[PET-OMat-S (machine-learned potential)] Hf1 S4 V1 [#7]: incompressibility = 89 GPa
[PBEsol] C2 Ga1 Ta1 [#186]: atomic volume = 13.5 Å³ per atom
[PBE] Mo2 Ni2 W1 [#12], +2% uniaxial strain along [100]: atomic volume = 14.1 Å³ per atom
[PBE] Pb1 Se6 Sn2 Sr1 [#123]: average DOS within approximately ±0.2 eV of the Fermi level = 0.421 states/eV per atom
[HSE06] sodium niobate [#160]: calculated lowest direct band-gap energy E_dir = 4.758 eV [measured: NaNbO3 (Pbcm): smallest direct gap 4.45 eV (295 K, spectroscopic ellipsometry)]
[GFN1-xTB (tight binding)] As1 Ga1 In1 P1 [#156], at 1 GPa: atomic volume = 24.0 Å³ per atom
[AM05] Hf3 N4 Ti1 [#221]: average DOS within approximately ±0.2 eV of the Fermi level = 0.362 states/eV per atom
[PBE] tantalum arsenide [#109], +0.5% biaxial strain in the (001) plane: strain energy = 0.839 meV per atom, half-trace of the in-plane stress tensor (compression negative) = 1.499 GPa
[PBEsol] Bi1 Cu2 Ni1 [#225] (remark: without LO-TO splitting): highest Γ-point phonon frequency = 161 1/cm
[PET-OMAD-S (machine-learned potential)] zirconium titanate [#65], +1.6% biaxial strain in the (100) plane: min. optical phonon freq. at Γ (imag. as negative) = -238.0 1/cm
[PBE+D3(BJ)] As2 B3 N6 Y1 [#156], at 8 GPa: lattice parameter a = 2.693 Å, c = 19.61 Å, D_calc = 4.788 g/cc, mean distance to the closest neighbouring atom = 1.769 Å, ⟨d_NN⟩ (Y site, 3-fold coordination) = 2.111 Å
[r2SCAN] Au2AgInSn4 [P2/m]: ⟨d_NN⟩ (Ag site, 8-fold coordination) = 2.851 Å